DFT results

Q: What does r²SCAN give for LiZn2AlO4 (No. 121)?
A: The a is 4.484 angstrom, the c is 8.699 angstrom, the mass per unit volume is 4.342 g/cm3 and the average nearest-neighbor distance is 1.849 angstrom.

Q: What does r²SCAN give for Nb3MoRu2 (No. 65) (biaxial ε∥ = +1.5%, (001) plane)?
A: The a is 4.551 angstrom, the unit cell dimension b is 13.68 angstrom, the c is 3.144 angstrom, the mass per unit volume is 9.784 g/cm3, the average nearest-neighbor distance is 2.752 angstrom and the minimum first-shell distance around Nb is 2.738 angstrom.

Task: estimate the r²SCAN+D3(BJ) result for ordered Hf0.5Ti0.5Se2 (No. 10) (biaxial ε∥ = +2%, (100) plane).
Answer: a 6.049 angstrom, unit cell dimension b 3.726 angstrom, c 6.453 angstrom, mass per unit volume 6.190 g/cm3, average nearest-neighbor distance 2.601 angstrom and minimum first-shell distance around Ti 2.588 angstrom

Q: What does r²SCAN give for WNi3 (No. 223)?
A: The a is 4.549 angstrom, the mass per unit volume is 12.70 g/cm3 and the average nearest-neighbor distance is 2.342 angstrom.

Task: estimate the r²SCAN result for MgTiF6 (No. 12).
Answer: a 9.220 angstrom, unit cell dimension b 5.437 angstrom, c 5.320 angstrom, mass per unit volume 2.838 g/cm3, average nearest-neighbor distance 1.882 angstrom and β angle of the conventional unit cell 125.2 degrees

Q: What does r²SCAN give for ordered In0.6Al0.4P (No. 119)?
A: The a is 4.047 angstrom, the c is 28.67 angstrom, the mass per unit volume is 3.913 g/cm3 and the average nearest-neighbor distance is 2.464 angstrom.

Task: estimate the GGA-PBEsol result for rock-salt CdSe.
Answer: a 5.627 angstrom, mass per unit volume 7.133 g/cm3, average nearest-neighbor distance 2.814 angstrom, minimum first-shell distance around Cd 2.814 angstrom and d_max from Cd to its first coordination shell 2.814 angstrom
In experiments on CdSe (P63mc), the density is 5.66 g/cm³.

Q: What does r²SCAN give for NbPt2 (No. 71) (uniaxially strained by +2% along [010])?
A: The a is 2.787 angstrom, the unit cell dimension b is 4.050 angstrom, the c is 8.449 angstrom, the mass per unit volume is 16.82 g/cm3, the average nearest-neighbor distance is 2.787 angstrom and the minimum first-shell distance around Nb is 2.787 angstrom.
As measured, NbPt2 (Immm) has a = 2.801, b = 3.951, c = 8.459 Å (diffraction, on the paper's own axes).

Task: estimate the r²SCAN result for α-AgAlO2.
Answer: a 2.879 angstrom, c 18.38 angstrom, mass per unit volume 6.298 g/cm3, average nearest-neighbor distance 1.965 angstrom, minimum first-shell distance around O 1.917 angstrom and d_max from O to its first coordination shell 2.110 angstrom
In the lab, AgAlO2 (R-3m) shows a = 2.89, c = 18.27 Å (3-layer polytype, powder).

Q: What does r²SCAN give for ordered Rb0.5K1.5ZnSe2 (No. 8)?
A: The a is 15.04 angstrom, the unit cell dimension b is 6.479 angstrom, the c is 6.994 angstrom, the mass per unit volume is 3.571 g/cm3, the average nearest-neighbor distance is 2.845 angstrom and the β angle of the conventional unit cell is 117.6 degrees.

Q: What does r²SCAN give for β-NaFeO2-type ZnGeN2 (uniaxially strained by +2% along [100])?
A: The a is 5.556 angstrom, the unit cell dimension b is 6.382 angstrom, the c is 5.172 angstrom, the mass per unit volume is 6.014 g/cm3, the average nearest-neighbor distance is 1.903 angstrom and the minimum first-shell distance around Zn is 2.028 angstrom.
Measurements on ZnGeN2 (Pna21) find a = 5.45 Å (powder, neutron diffraction, on the paper's own axes).

Task: estimate the r²SCAN+rVV10 result for 2H-MoTe2.
Answer: a 3.542 angstrom, c 14.18 angstrom, mass per unit volume 7.568 g/cm3, average nearest-neighbor distance 2.721 angstrom and mean bond length at the Mo site for 6-fold coordination 2.721 angstrom
In the lab, it shows a = 3.519, c = 13.964 Å (2H, slightly Te-deficient, MoTe2-x with x 0.01-0.1) and a density of 7.7 g/cm³.